Calculated properties

With DFT (PBEsol), we obtain for CoCrNi2 (P4/mmm) (remark: doubtful) a polycrystalline transverse sound velocity of 3.822 km/s and a Debye temperature (elastic) of 576.9 K.

Calculations on a neutral In-on-S antisite (site 2 of 4) in InGa3S4 (R3m) (32-atom cell, from the pure elements) with r2SCAN meta-GGA (remark: doubtful: it includes the strain energy of another functional's geometry) yield an E_form of 3.3 eV.

With GAM, we obtain for a neutral F interstitial in In8Se7S (P3m1) (48-atom cell) (remark: doubtful: the moment doesn't fit the electron count, so bands are partly filled on this k-mesh) a net μ_spin per cell of 0.556 μB and a largest local spin magnetic moment μ_spin of 0.035 μB.

With HSE12s, we obtain for GeLaSeY (11-20) (R3m) (film 8.4 angstroms in thickness) an IP of 3.5 eV.

Calculations on Ni5Pt3Sn8 (C2/m) with DFT (PBEsol) yield an E_form of -0.4 eV atom⁻¹.

In experiments on Ba2BiO6Ta (R-3), the band gap is 3.2 eV (film, 40 nm, optical absorption). Calculations on a Re-on-Ta substitution in rhombohedral double perovskite Ba2BiO6Ta (1 out of 4) with MN15 (remark: doubtful) yield a theoretical widest gap in the density of states around EF of 3.673 eV.

Calculations on NbRu4Y3 (P4/mmm) with HSE06 hybrid DFT yield a theoretical band gap Eg of 0.0 eV.

With vdW-DF2, we obtain for CuF3Fr (1 0 0) (I4/mcm) (film 6.6 angstroms in thickness) a specific surface energy of 0.3 J/m2.